DFT results

* InBr3 (C2/m): r2SCAN+rVV10 volume 30.9 Å3/atom; vs experimental value: volume = 30.33 Å³/atom (diffraction)
* KNaO (Cmce, no. 64): MACE-MPA-0 (machine-learned potential) volume 21.2 Å3/atom
* Nb2VCuAu (I4mm, no. 107): GGA-PBEsol (remark: doubtful: it relaxed to a cell whose proportions differ from the given one's by over 8%) volume 15.3 Å3/atom
* MgSn2As2 (C2/m): GGA-PBEsol volume 23.6 Å3/atom
* ordered Cs0.5Rb0.5HI2 (I422, no. 97): vdW-DF-cx volume 38.6 Å3/atom
* GaAlBSb3 (Imm2, no. 44): DFT-LDA volume 24.3 Å3/atom
* CaZn2GaAl (C2, no. 5): HSE06 hybrid DFT volume 19.5 Å3/atom
* 3R-WS2 (R3m): r2SCAN+D3(BJ) volume 18.0 Å3/atom; vs experimental value: volume = 17.74 Å³/atom (diffraction)
* TiMoSi2 (C2/m, no. 12): GGA-PBEsol volume 14.2 Å3/atom
* ordered AlSb0.25As0.75 (P-43m, no. 215): r2SCAN meta-GGA volume 24.4 Å3/atom
* ordered BeSiP1.5As0.5 (C2, no. 5): PET-OMAD-S (machine-learned potential) volume 17.0 Å3/atom
* ordered Sc0.25Ga0.5Al0.25N (Amm2, no. 38), ε_[100] = +0.75%, uniaxial: WC volume 12.1 Å3/atom